Simulation summary

| Crystal | Space group | System | Method | Volume [Å³/atom] | observed |
|---|---|---|---|---|---|
| Al1 Cd2 Nb1 S6 | R3 | - | PBE | 21.6 | - |
| Ti3O | P312 | -2% biaxial strain in the (0001) plane | PBEsol | 12.8 | unstrained Ti3O (P-31c): volume 13.72 Å³/atom (diffraction) |